Calculated properties

[rev-vdW-DF2] GeBi2Te4 [R-3m], sheet, 1-layer: calculated lowest direct bandgap = 1.109 eV; vs lab value: bulk GeBi2Te4 (R-3m): band gap = 0.18 eV
[PBE+D3(BJ)] MoSeTe [P63mc]: calculated lowest direct bandgap = 1.293 eV
[GLLB-SC] GaTe [R3m], sheet, 1-layer: calculated lowest direct bandgap = 2.816 eV; vs lab value: GaTe (P63/mmc): smallest direct gap = 1.45 eV (film, optical transmission)
[PBE0@PBE] InAlO3 [C2/m], (100) surface plane, thickness t = 12.6 Å: calculated lowest direct bandgap = 4.901 eV
[PBE] Al3As2Sb [P3m1]: calculated lowest direct bandgap = 0.601 eV
[rev-vdW-DF2] α-GeS, sheet, 2L: calculated lowest direct bandgap = 1.408 eV; vs lab value: bulk GeS (Pnma): smallest direct gap = 1.59 eV (single crystal, 295 K, photoreflectance)
[PBE0@PBE] Ge2Si3 [C2/m], (100) surface plane, 9.8 Å layer with hydrogen surface passivation: calculated lowest direct bandgap = 2.248 eV
[HSE06@PBE] ZrSiO4 [F-43m], (110) surface plane, thickness t = 5.8 Å: calculated lowest direct bandgap = 3.052 eV
[HSE06@PBE] MgCdS2 [P3m1], (11-20) surface plane, thickness t = 6.1 Å: calculated lowest direct bandgap = 3.524 eV
[HSE06@PBE] SnMgO2 [P21/m], (010) surface, 3.5 Å film: calculated lowest direct bandgap = 2.824 eV
[PBEsol] Be3ZnS2Se2 [R3m], (11-20) surface plane, thickness t = 9.0 Å: calculated lowest direct bandgap = 2.394 eV
[PBEsol] orthorhombic LiMgN: calculated lowest direct bandgap = 2.293 eV; vs lab value: LiMgN (alloy, Fm-3m): band gap = 3.2 eV (photoacoustic spectroscopy)
[HSE06@PBE] SnSeS [Imma], (110) surface plane, thickness t = 5.4 Å: calculated lowest direct bandgap = 1.774 eV
[HSE06] InSbSe3 [R3m]: calculated lowest direct bandgap = 0.720 eV; vs lab value: InSbSe3 (Pnma): band gap = 0.92 eV (optical measurement)
[HSE06] BiSbSeTe2 [R3m], sheet, 3L: calculated lowest direct bandgap = 0.517 eV
[HSE06@PBE] Ga2AlAs3 [Imm2], (010) surface, 18.1 Å film: calculated lowest direct bandgap = 1.942 eV
[PBEsol] xenotime-type ScPO4, (110) surface plane, thickness t = 7.0 Å: calculated lowest direct bandgap = 4.217 eV
[revPBE+D3(BJ)] Cd2ZnCl6 [C2/m]: calculated lowest direct bandgap = 3.890 eV
[r2SCAN] chalcopyrite CuInSe2 [I-42d], (110) surface plane, thickness t = 10.2 Å: calculated lowest direct bandgap = 0.796 eV; vs lab value: bulk CuInSe2 (I-42d): band gap = 1.01 eV
[HSE06@PBE] K2ClBr [R-3m]: calculated lowest direct bandgap = 6.035 eV
[HSE06@PBE] vacancy-ordered double perovskite Cs2SnI6: calculated lowest direct bandgap = 0.964 eV
[MS2] Ga2AlP3 [Imm2], (010) surface, 5.8 Å film: calculated lowest direct bandgap = 0.868 eV
[HSE06@PBE] Cd3ZnSe2Te2 [Cm], (010) surface plane, thickness t = 6.6 Å: calculated lowest direct bandgap = 2.185 eV
[AM05] GaAl2As2P [Cm], (010) surface plane, thickness t = 8.0 Å: calculated lowest direct bandgap = 1.382 eV